{"compound": "Mn8Ge (manganese germanide)", "space_group": "I4/mmm", "system": "-1.6% isotropic strain within the (001) plane", "method": "r²SCAN", "a [angstrom]": 7.332, "c-axis lattice parameter [angstrom]": 3.582, "density [g/cm3]": 8.833, "mean nearest-neighbor separation [angstrom]": 2.345, "minimum distance from Mn to its nearest neighbors [angstrom]": 2.289, "longest Mn–neighbour distance in the first coordination sphere [angstrom]": 2.582}
{"compound": "Li2TlGaSe4 (lithium thallium gallium selenide)", "space_group": "I-42m", "method": "HSE", "a [angstrom]": 5.773, "c-axis lattice parameter [angstrom]": 12.01, "density [g/cm3]": 5.011, "mean nearest-neighbor separation [angstrom]": 2.478, "minimum distance from Ga to its nearest neighbors [angstrom]": 2.420, "longest Ga–neighbour distance in the first coordination sphere [angstrom]": 2.420}
{"compound": "Fe4Ir intermetallic", "space_group": "I4/m", "method": "GGA-PBEsol", "a [angstrom]": 6.446, "c-axis lattice parameter [angstrom]": 2.835, "density [g/cm3]": 11.72, "mean nearest-neighbor separation [angstrom]": 2.459, "minimum distance from Ir to its nearest neighbors [angstrom]": 2.537, "longest Ir–neighbour distance in the first coordination sphere [angstrom]": 2.835}
{"compound": "Hf6CoSe2 (hafnium cobalt selenide)", "space_group": "P-62m", "system": "[1-100] axis strained uniaxially by +1.6%", "method": "r²SCAN", "a [angstrom]": 7.520, "c-axis lattice parameter [angstrom]": 3.475, "density [g/cm3]": 12.69, "mean nearest-neighbor separation [angstrom]": 2.699, "minimum distance from Co to its nearest neighbors [angstrom]": 2.513, "longest Co–neighbour distance in the first coordination sphere [angstrom]": 2.527}
{"compound": "Na5AgAs2S8", "space_group": "Pm", "system": "[010] axis strained uniaxially by -0.75%", "method": "r²SCAN", "a [angstrom]": 6.839, "cell parameter along the b axis [angstrom]": 8.036, "c-axis lattice parameter [angstrom]": 7.459, "density [g/cm3]": 2.549, "mean nearest-neighbor separation [angstrom]": 2.363, "minimum distance from Na to its nearest neighbors [angstrom]": 2.674}
{"compound": "RhCuAl3 intermetallic", "space_group": "I4mm", "method": "r²SCAN", "a [angstrom]": 3.146, "c-axis lattice parameter [angstrom]": 13.84, "density [g/cm3]": 5.998, "mean nearest-neighbor separation [angstrom]": 2.570}
{"compound": "BaGa2B2O7", "space_group": "R32", "method": "HSE", "a [angstrom]": 5.032, "c-axis lattice parameter [angstrom]": 25.72, "density [g/cm3]": 3.625, "mean nearest-neighbor separation [angstrom]": 1.576}
{"compound": "orthorhombic AgCNS", "system": "+2% isotropic strain within the (001) plane", "experiment": "AgCNS (Pnnm): a = 7.043, b = 11.219, c = 4.083 Å (diffraction, on the paper's own axes); unstrained AgCNS (C2/c): density 4 g/cm³", "method": "r²SCAN", "a [angstrom]": 7.079, "cell parameter along the b axis [angstrom]": 11.47, "c-axis lattice parameter [angstrom]": 3.991, "density [g/cm3]": 3.400, "mean nearest-neighbor separation [angstrom]": 1.541, "minimum distance from S to its nearest neighbors [angstrom]": 1.646}